Ir3Si in I4/mcm, (101) surface by DFT-r2SCAN -> r2SCAN E_ads(H2O, molecular) -0.64 eV
Au2N4Zr5 in No. 194 by DFT-r2SCAN -> ρ 9.60 g cm⁻³, cohesive energy (E_coh) 6.44 eV atom⁻¹, total DOS at the Fermi energy 0.386 per eV per atom
Ni19O20Pb in No. 129 by r2SCAN+U -> E_f -1.21 eV atom⁻¹
AlLiS3Zn in No. 4 by DFT-r2SCAN -> energy separation to the next conduction band at the CBM 0.54 eV, closest approach in energy of the top valence band to the next lower band around the VBM 0.00 eV, mh* along the lightest direction 1.07 mₑ, effective hole mass mh* along the direction of largest mass 2.63 mₑ, splitting between the spin-up and spin-down valence band maxima 0.00 eV, energy separation between the highest and second-highest valence bands at the VBM k-point 0.05 eV
Sc2HfO5 in Cmcm by DFT-r2SCAN -> modulus of rigidity (G) 69 GPa, modulus of elasticity 182 GPa
Mg4Zn3O7 in C2/m, interstitial H by derived from HSE06, and from the study of a defect (r2SCAN, against HSE06's band edges) -> H⁺ formation energy at the hydrogen donor level 3.42 eV
AgGaHg2Se4 (1 0 2) in No. 82 by DFT-r2SCAN -> specific surface energy 0.26 J m-2
Nb5O16Ru3 in No. 35 by DFT-r2SCAN -> modulus of rigidity (G) 87 GPa, modulus of elasticity 232 GPa
wurtzite BP by DFT-HSE06 -> calculated min. direct gap 3.62 eV [experimental value: BP (F-43m): smallest direct gap = 4.25 eV (film, photo- and electroreflectance)]
MgO4SnZn in No. 122 by DFT-HSE06 -> calculated min. direct gap 4.03 eV
Al2NiPd2Si in No. 19, neutral Ni vacancy (VNi), Ni-rich by DFT-r2SCAN -> E_form 1.37 eV
Al2As2Cs2Ni5O14 in No. 2 by r2SCAN+U+rVV10 -> modulus of rigidity (G) 41 GPa, modulus of elasticity 105 GPa
Ag2MgPd5 in No. 10 by DFT-r2SCAN -> total magnetic moment per atom 0.00 μB per atom
ordered CuSiAsSe0.25S0.75 in No. 6 by DFT-HSE06 -> calculated band gap in the presence of spin-orbit coupling 1.22 eV, ρ 4.43 g cm⁻³, formation energy ΔEcp relative to the most competing phases 2 meV/atom
CuGa2Li4S8Sb in No. 7 by an optimally tuned hybrid (PBE-based) -> tuned percentage of short-range HF exchange 34.5 %, second central moment of the Wannier function used in the tuning procedure 1.82 Å²
Cu6GeLi11NaSn5 in No. 156 by r2SCAN, with faces that a learned potential relaxed and DFT didn't -> formation energy of a 5 nm nanoparticle from MLIP-relaxed slabs (no DFT relaxation) -0.200 eV atom⁻¹
Ni2Sn5 in No. 164 by DFT-r2SCAN -> incompressibility 71 GPa
CSi in No. 187 by DFT-r2SCAN -> V/N 10.5 Å³/atom [experimental value: CSi (R3m): volume = 10.36 Å³/atom (diffraction)]
Co18Cu3Pt6Si (0001) in No. 164, slab: large by DFT-r2SCAN -> r2SCAN-calculated carbon adsorption energy ΔE_C 3.73 eV, DFT-r2SCAN CH3 adsorption energy 0.74 eV, E_ads(C) − E_ads(CH3) (r²SCAN) 2.99 eV
Hf9N16Si8 in No. 162 by DFT-r2SCAN -> incompressibility 172 GPa
inverse perovskite InLa3N (2 1 1) by DFT-r2SCAN -> work function 2.53 eV
Ba7Cu8O48PdSi16 in No. 8 by DFT-HSE06 (remark: the magnetic order is undecided) -> total magnetic moment per atom 0.00 μB per atom
FePt2Cu in P4/mmm by DFT-r2SCAN -> V/N 13.7 Å³/atom
Cl2NSc2 in No. 164 by r2SCAN+rVV10 -> calculated E_gap 0.00 eV